cubic Ba₂Rh (space group Fm-3m, cubic) by HSE06 → volume 36 Å3/atom
orthorhombic AsB₄PSb₂ (space group Pmm2, orthorhombic), 6 GPa by LDA → volume 14 Å3/atom
rhombohedral Al₄As₇In₄N (space group R3m, rhombohedral), 1 GPa by r²SCAN → volume 24 Å3/atom
monoclinic Al₂AsBi₃GaIn (space group Pm, monoclinic), 3 GPa by LDA → volume 28 Å3/atom
monoclinic CuKMgS₂ (space group P2/c, monoclinic) by HSE06 → volume 24 Å3/atom
SnHfSiGeO7 (space group P1) by PBEsol → volume 13 Å3/atom
monteponite (CdO), [001] axis strained uniaxially by -2.4% by AM05 → volume 13 Å3/atom [expt.: unstrained CdO (Fm-3m): volume 12.94 Å³/atom (diffraction)]
Ti3Pt2Ga (space group P4/mmm) by optB88-vdW → volume 16 Å3/atom
CuTe (space group P42/mnm) by SevenNet-0 (machine-learned potential) → volume 25 Å3/atom [expt.: CuTe (Pmmn): volume 22.45 Å³/atom (diffraction)]
monoclinic NiPt₃W (space group Cm, monoclinic) by r²SCAN → volume 14 Å3/atom
tetragonal Cr₇Nb (space group I4/mmm, tetragonal) by r²SCAN → volume 12 Å3/atom
trigonal CsGaHSb (space group P3m1, trigonal) by r²SCAN → volume 28 Å3/atom
tetragonal As₂Ga₂InP (space group I-4m2, tetragonal) by HSEsol → volume 23 Å3/atom
orthorhombic CeGa₃Ir (space group Fmm2, orthorhombic) by PBEsol → volume 19 Å3/atom
wurtzite ZnTe (space group P63mc), +1.2% biaxial strain in the (0001) plane by PET-OMat-S (machine-learned potential) → volume 30 Å3/atom [expt.: unstrained ZnTe (P63mc): volume 27.59 Å³/atom (diffraction)]
monoclinic BaCu₄Sb₄Sr₃ (space group C2/m, monoclinic) by r²SCAN → volume 27 Å3/atom
tetragonal Al₂AsIn₂P₃ (space group P-4m2, tetragonal) by r²SCAN → volume 24 Å3/atom
tetragonal AlNaO₂ (space group I-42d, tetragonal) by MACE-MPA-0+D3(BJ) (machine-learned potential) → volume 12 Å3/atom
rhombohedral Al₃Ga₄NP₆ (space group R3m, rhombohedral) by HISS → volume 19 Å3/atom
orthorhombic IrLaPt (space group Imma, orthorhombic) by r²SCAN → volume 19 Å3/atom
rhombohedral BaLaNO (space group R3m, rhombohedral), (10-10) biaxial strain, ε = +0.5% by MACE-MPA-0 (machine-learned potential) → volume 20 Å3/atom
In5AlSb6 (space group P3m1) by PBEsol → volume 34 Å3/atom
tetragonal Br₄Rb₂S (space group I4/mmm, tetragonal) by PBEsol → volume 36 Å3/atom
trigonal In₂SSnTe₂ (space group P3m1, trigonal) by HSE06 → volume 29 Å3/atom